NiMn2Rb2O4 (C2/c, #15)
functional: PBE+U
volume per atom: 17.0 Å^3/atom

TiAl3-type TaPd3
functional: DFT-PBE
volume per atom: 15.5 Å^3/atom
experimental value: volume = 15.01 Å³/atom (diffraction)

Al2YLaO6 (P-3m1, #164)
functional: DFT (LDA)
volume per atom: 12.2 Å^3/atom

YSc2In2N5 (Imm2), -1% biaxial strain in the (001) plane
functional: MACE-MPA-0 (machine-learned potential)
volume per atom: 12.6 Å^3/atom

HfSiO4 (hafnium(IV) silicate) (P2_1/c, #14)
functional: DFT-PBEsol
volume per atom: 9.9 Å^3/atom
experimental value: HfSiO4 (I41/amd): volume = 10.73 Å³/atom (diffraction)

ZnSnN2 (zinc tin nitride) (P-6m2, #187)
functional: vdW-DF
volume per atom: 16.6 Å^3/atom

Fe3Si (triiron silicide) (Pm-3m, #221)
functional: DFT-PBEsol
volume per atom: 10.9 Å^3/atom
experimental value: Fe3Si (Fm-3m): volume = 11.34 Å³/atom (diffraction)

rutile tin(IV) oxide (P4_2/mnm, #136), -0.75% uniaxial strain along [001]
functional: CHGNet 0.3.0+D3(BJ) (machine-learned potential)
volume per atom: 12.4 Å^3/atom
experimental value: unstrained SnO2 (P42/mnm): volume = 11.92 Å³/atom (diffraction)

WPb3O5BrCl (Cmcm, #63), -2% biaxial strain in the (010) plane
functional: DFT-r2SCAN
volume per atom: 18.9 Å^3/atom

zinc-blende hafnium(IV) carbide, +1.2% uniaxial strain along [111]
functional: DFT-PBEsol
volume per atom: 15.6 Å^3/atom

Sn6Mn6Sc (P6/mmm, #191), spins ferromagnetic
functional: DFT-PBEsol
volume per atom: 16.7 Å^3/atom

BiCuS2 (P3m1, #156), at 6 GPa
functional: PET-MAD-S 1.6 (machine-learned potential)
volume per atom: 21.2 Å^3/atom
experimental value: BiCuS2 (Pnma) at ambient pressure: volume = 21.85 Å³/atom (diffraction)